Calculations on cubic hafnium(IV) nitride with r²SCAN+SOC yield a calculated largest energy gap near the Fermi level of 1.251 eV and a calculated ε(lowest unoccupied) − ε(highest occupied) of 1.251 eV. As measured, Hf3N4 (I-43d) has a band gap of 1.8 eV (at an unstated temperature, by x-ray absorption and emission). Calculations on TiMo6CrN8 (P-1) with v2-sregTM yield an electronic density of states near the Fermi level (within about 0.4 eV) of 0.406 states/eV per atom. Calculations on Y6Ru5Ag (Immm) with PET-MAD-S 1.6 (machine-learned potential) yield a lowest Γ-point phonon frequency excluding acoustic modes (imaginary reported as negative) of 89.26 1/cm. With WC, we obtain for the neutral silicon self-interstitial (Si_i) in MgRuSi4 (Fmmm) (24-atom supercell) (remark: doubtful: the cell, or its vacuum, may be too small for this result) an electronic density of states near the Fermi level (within about 0.4 eV) of 0.253 states/eV per atom. With HSE03, we obtain for a (101)-oriented film of YNi2Cu4 (≈8-Å-thick layer with the outermost Cu substituted by Ag, indices in the ordered crystal's lattice basis) a calculated band gap Eg of 0.00 eV. Calculations on the (11-20) surface plane of MgZn3S3Se (P3m1) (thickness t = 9.7 Å) with GGA-PBEsol yield an E_vac − E_VBM of 5.90 eV. With r²SCAN-L, we obtain for AlB2-type scandium diboride an electronic density of states near the Fermi level (within about 0.4 eV) of 0.289 states/eV per atom. Calculations on silver substituting for gold (Ag_Au) in MnPd9Au2 (P4/mmm) (1/4 substitution) with GGA-PBEsol yield an electronic density of states near the Fermi level (within about 0.4 eV) of 1.075 states/eV per atom, a spin polarization around the Fermi energy of 5.34 % and a maximum site-projected spin moment of 3.919 μB.